{"formula": "Cm(OH)2Br", "sg": "P21/m", "xc": "r²SCAN", "E_hull [meV per atom]": 0.0, "atomization energy per atom [eV/atom]": 4.67, "D_calc [g/cc]": 7.49, "total magnetization [μB per formula unit]": 0.00, "ΔHf (incl. SOC) [eV/atom]": -2.075}
{"formula": "Ag4CaGe2", "sg": "Cmmm", "xc": "r²SCAN", "B0 [GPa]": 78}
{"formula": "InPdZr2", "sg": "P4/mmm", "xc": "r²SCAN", "remark": "metallic, and in good metals electrons carry most of the heat", "electronic thermal conductivity κe at 300 K estimated using the Wiedemann-Franz law [W m-1 K-1]": 25, "bulk-to-shear modulus ratio": 2.68, "longitudinal speed of sound [km/s]": 4.56, "transverse acoustic velocity [km/s]": 2.28, "average sound velocity [km/s]": 2.55, "characteristic Debye temperature Θ [K]": 280, "minimal lattice thermal conductivity (k_min) [W m-1 K-1]": 0.69}
{"formula": "La6As5Se", "sg": "C2/m", "xc": "r2SCAN+rVV10", "11 component of the elastic stiffness tensor in Voigt notation [GPa]": 129, "12 component of the elastic stiffness tensor in Voigt notation [GPa]": 38.2, "13 component of the elastic stiffness tensor in Voigt notation [GPa]": 52.3, "22 component of the elastic stiffness tensor in Voigt notation [GPa]": 129, "23 component of the elastic stiffness tensor in Voigt notation [GPa]": 52.4, "33 component of the elastic stiffness tensor in Voigt notation [GPa]": 114}
{"formula": "EuO6Ta2", "sg": "P4/mmm", "xc": "r²SCAN", "V/N [Å³ per atom]": 13.7, "lab value": "EuO6Ta2 (Pmmm): volume = 13.02 Å³/atom (diffraction)"}
{"formula": "SrPt2", "sg": "Fd-3m", "xc": "r²SCAN", "reflectivity (450 nm) [%]": 47, "reflectivity (550 nm) [%]": 61, "reflectivity (633 nm) [%]": 64, "reflectivity (650 nm) [%]": 66}
{"formula": "Ag4I3Br", "sg": "I-42m", "xc": "r2SCAN+rVV10", "bulk-to-shear modulus ratio": 10.1, "longitudinal speed of sound [km/s]": 2.59, "transverse acoustic velocity [km/s]": 0.77, "average sound velocity [km/s]": 0.87, "characteristic Debye temperature Θ [K]": 81, "minimal lattice thermal conductivity (k_min) [W m-1 K-1]": 0.22}
{"formula": "BMnO4Pb", "sg": "Pnma", "xc": "r2SCAN+U", "ΔHf [eV/atom]": -2.12}
{"formula": "F5MgMn", "sg": "P-1", "xc": "r2SCAN+U", "45 component of the elastic stiffness tensor in Voigt notation [GPa]": -10.5, "46 component of the elastic stiffness tensor in Voigt notation [GPa]": 12.3, "56 component of the elastic stiffness tensor in Voigt notation [GPa]": -37.3}
{"formula": "CdF3In", "sg": "C2/m", "xc": "r2SCAN+rVV10", "mean Bader atomic volume of cadmium [Å3]": 14.2, "mean Bader atomic volume of indium [Å3]": 25.9, "mean Bader atomic volume of fluorine [Å3]": 13.9}
{"formula": "HfSe4Te", "sg": "P2/m", "xc": "r2SCAN+rVV10", "density-of-states mass md* for holes [m_0]": 0.57, "Nv at 300 K [per cm³]": 1.1e+19, "energy offset between the first and second valence bands [eV]": 0.46}
{"formula": "Co2FeSc3", "sg": "P4/mmm", "xc": "r²SCAN", "CIELAB lightness": 73, "CIELAB a*": -1, "color parameter b*": -5, "CIELAB chroma C*": 5}